At the r²SCAN level, Ta_Pt× (site 4 of 5) in tetragonal Pt₁₄NbTa [P4/mmm, tetragonal] (cell size N_atoms = 32) shows a mean outward NN displacement Δr around the defect of -0.001 Å and a maximum change in position of a host atom of 0.083 Å. According to PET-MAD-S 1.6 (machine-learned potential), tetragonal Zn₄Cu₄Ca [I4/m, tetragonal] has a ΔH_f of -0.12 eV per atom. At the r²SCAN level, a neutral Si interstitial in Si5C [P2/m] (24-atom cell) shows a maximum change in position of a host atom of 1.456 Å. At the vdW-DF3-opt1 level, a (100)-oriented surface of tetragonal Pd₂HfSi₂ [I4/mmm, tetragonal] (7.8 Å thick film) shows a DOS within ~0.2 eV of E_F of 0.653 states/eV per atom. According to r²SCAN, orthorhombic W₂Si₃Ge [Amm2, orthorhombic] has a ΔH_f of 0.12 eV per atom. According to r²SCAN, InGaAlP3 [P1] has a unit-cell parameter a of 3.959 Å, a lattice constant b of 6.878 Å and a lattice parameter c of 10.48 Å. At the PBEsol level, a (010) thin film of InNb₂Ti₂ (approximately 11 Å thick, indexed in the ordered unit cell, with Sn on the outermost In sites) shows a magnetic moment of 0.03 μB/atom. At the HSE12s level, a (010)-oriented surface of orthorhombic ZnBeS₂ [Pmn2₁, orthorhombic] (7.2 Å thick film) shows a valence band maximum below the vacuum level of 6.72 eV. At the r2SCAN+D3(BJ) level, tetragonal AuSrP [I4₁md, tetragonal] shows a DOS within ~0.2 eV of E_F of 0.202 states/eV per atom. According to PBEsol, a (112̄0)-oriented surface of trigonal AuNiBa₆ [P3̄1c, trigonal] (7.7 Å thick film) has a work function Φ of 2.34 eV. According to PBEsol, C_N in cubic CdCo₃N [Pm3̄m, cubic] (on 1 of 7 sublattice sites) has a DOS within ~0.4 eV of E_F of 1.065 states/eV per atom, an electron spin polarization in an energy window around E_F of -37.65 %, a total magnetic moment per cell of 20.07 μB and a largest on-site spin moment of 0.984 μB. According to r²SCAN, a (100)-oriented surface of tetragonal Sn₃PdBa [I4mm, tetragonal] (4.9 Å thick film) has a mean nearest-neighbor separation of 2.869 Å, a film thickness (nucleus to nucleus) of 3.236 Å and a minimum nearest-neighbour distance of 2.636 Å. At the r²SCAN level, Ge_Al in chalcopyrite AlCuTe₂ (on 1 of 8 sublattice sites) shows a unit-cell parameter a of 6.060 Å, a lattice parameter c of 12.04 Å, an average nearest-neighbor distance at the 4-coordinate dopant site of 2.760 Å and a per-atom volume change ΔV/V_0 of 0.872 %. According to PBEsol, orthorhombic Cs₂AsPS₆ [Imm2, orthorhombic] has a hole effective mass m_h* harmonically averaged over directions of 1.208 mₑ, a G_Hill of 4.65 GPa, an isotropic Young's modulus in the Voigt–Reuss–Hill (VRH) scheme of 11.92 GPa, a highest zone-center phonon frequency of the computed cell of 648.3 1/cm, a mixing energy relative to CsPS₃ and CsAsS₃ in the Immm structure of 1.019 meV atom⁻¹ and a ν_VRH of 0.281. According to PBEsol, a (010)-oriented surface of monoclinic In₂PdLa₂ [C2/m, monoclinic] (6.0 Å thick film) has a work function Φ of 3.19 eV. According to r2SCAN+D3(BJ), trigonal La₆Sb₂AsBr₆ [P3̄1m, trigonal] has a cell volume per atom of 34.0 Å3/atom. According to r²SCAN, a (110)-oriented surface of tetragonal Pd₄Pt₄Fe [I4/mmm, tetragonal] (17.4 Å thick film) has a surface energy σ of 1.78 J/m2. According to TASK, Re_Hg in cinnabar-type HgSe [P3₂21, trigonal] (on 1 of 12 sublattice sites) has a calculated occupied-unoccupied gap of 0.000 eV. According to optB86b-vdW, B-V2O5 [C2/c] has a calculated max. energy gap near E_F of 1.353 eV and a calculated occupied-unoccupied gap of 1.353 eV. Experiment gives V2O5 (Pmmn) an optical gap of 2.31 eV (powder, diffuse reflectance). According to PBEsol, a (100)-oriented surface of tetragonal Y₂CaO₂ [I4/mmm, tetragonal] (5.8 Å thick film) has a work function Φ of 2.54 eV. According to r2SCAN+SOC, Cs2Cu2SSe [Amm2] (remark: doubtful: it includes the strain energy of another functional's geometry) has a ΔH_f of -0.89 eV per atom. At the LDA level, Zn substituting for Ga (site 3 of 3) in InGa5P6 [Pmm2] (1 in 10) shows a calculated max. energy gap near E_F of 1.017 eV and a calculated occupied-unoccupied gap of 0.000 eV. At the r²SCAN level, a (100) thin film of CoGe₂ (thickness: approx. 7 Å) shows a work function Φ of 4.75 eV. According to HSE06, Au_Pd in tetragonal Al₃PdRh₂ [P4/mmm, tetragonal] (on 1 of 4 sublattice sites) (remark: doubtful: it includes the strain energy of another functional's geometry) has an energy of substitution of 1.41 eV. At the HSE06 level, a (112̄0)-oriented surface of hexagonal AlRuTi₄N₂ [P6̄m2, hexagonal] (5.9 Å thick film) shows a calculated energy band gap of 0.00 eV. According to PET-OMat-S (machine-learned potential), trigonal SnFe₅ [P3̄m1, trigonal] has a cell volume per atom of 13.0 Å3/atom. At the MACE-MPA-0 (machine-learned potential) level, N_O in tetragonal IrCs₃O₄ [I4/mmm, tetragonal] (on 1 of 16 sublattice sites) shows an energy of substitution of 3.43 eV. At the r²SCAN level, Ti3Pd3Ge2Si [P-62m] shows a unit-cell parameter a of 6.562 Å, a lattice parameter c of 3.672 Å, a density ρ of 7.713 g/cc, a mean nearest-neighbor separation of 2.550 Å and a minimum nearest-neighbour distance of 2.471 Å. According to HSE12s, the (11-20) surface of KRhF6 [R-3] (7.5 Å film) has a valence band maximum below the vacuum level of 10.48 eV. According to LDA, Mg_Zn× (site 1 of 2) in monoclinic Zn₄Mg₃O₇ [C2/m, monoclinic] (42-atom host supercell, chemical potentials taken from the elemental phases) (remark: doubtful: it includes the strain energy of another functional's geometry) has a defect formation energy of -2.69 eV. At the PBEsol level, Ca2CuO3 [Immm] shows a DOS within ~0.4 eV of E_F of 0.129 states/eV per atom. According to rVV10, a nanosheet of monoclinic SnSe₅ [C2/m, monoclinic] (2 layers thick) has a valence band maximum below the vacuum level of 5.97 eV.